DFT results

compound  space group  experiment  method  computed bandgap [eV]
thortveitite-type Ca2As2O7  C2/m, no. 12  -  HSE  5.71
Ni2FeSbO6  R3, no. 146  -  HSE  3.39
Mg2Ge3O8  P6_3mc, no. 186  -  r²SCAN  3.54
Sc2AgSi2  P4/mbm  -  GGA-PBEsol  0.00
Ni5B3  I4/mcm, no. 140  -  r²SCAN  0.00
Y2ZnO2  I4/mmm  -  r²SCAN  0.00
InGeTe3  R-3, no. 148  -  HSE  1.28
CaSn2O3  Pnma, no. 62  -  HSE  2.11
Pb3Mg3(TeO6)(PO4)2  P321, no. 150  band gap 4.96 eV (trigonal)  r²SCANh  4.65
BaAlBO4  P2_1/c, no. 14  -  HSE  5.43
PaVO5  C2/c, no. 15  -  r²SCAN  3.21
BiZn2VO6  P-1, no. 2  band gap 2.4 eV (powder, diffuse reflectance)  r²SCAN  3.02
BaCu2O2  I4_1/amd, no. 141  -  DD-RSH-CAM with spin-orbit coupling  3.49
SrLaO2Br  Cmcm, no. 63  -  HSE  4.26
Na2PdS2  Cmc2_1, no. 36  -  r²SCAN+rVV10  1.18
ZnGaAsS  R3m, no. 160  -  HSE  0.89